First-principles data

| Formula | Symmetry | Case | Functional | Result | lab value |
|---|---|---|---|---|---|
| Ba2GaTaO6 | Fm-3m | on the lattice of Ba2InTaO6 | r2SCAN meta-GGA | computed band gap 3.85 eV | - |
| AlGa3TiO8 | Cm | - | DFT (PBEsol) | computed band gap 2.59 eV | - |
| LaAg2SnGe | I4mm | - | PET-OMat-S (machine-learned potential) | G_VRH 31.52 GPa; E_Hill 82.33 GPa; second-order elastic constant C11 109.2 GPa; second-order elastic constant C12 43.80 GPa; second-order elastic constant C13 57.04 GPa; second-order elastic constant C33 102.9 GPa | - |
| MgTe | R3m | at 1.5 GPa | r2SCAN meta-GGA | lowest zone-center optical phonon frequency (negative if imaginary) 34.84 1/cm; average κL at 300 K 10.39 W/m-K; lattice thermal conductivity κ⊥ (normal to c) at 300 K 10.40 W/m-K; lattice thermal conductivity κL along c at 300 K 10.38 W/m-K; average lattice thermal conductivity of the isotopically pure crystal at 300 K 10.80 W/m-K | - |
| CaLaRhPt | Amm2 | - | HISS | mean atomic volume 23.4 Å^3/atom | - |
| Sr2CuInO3S | P4/nmm | +1.6% biaxial strain in the (001) plane | r²SCAN+D3(BJ)-ATM | computed direct gap Eg,dir 1.252 eV | unstrained Sr2CuInO3S (P4/nmm): band gap = 2.29 eV (powder, diffuse reflectance) |
| NaAgCdS2 | P3m1 | - | r2SCAN meta-GGA | electron band mass 0.15 m₀ | - |
| Cu3Ag3Al2 | P-62m | on the lattice of Au3Ag3Al2 | optB88-vdW | DOS within ~0.2 eV of EF 0.262 states/eV per atom | - |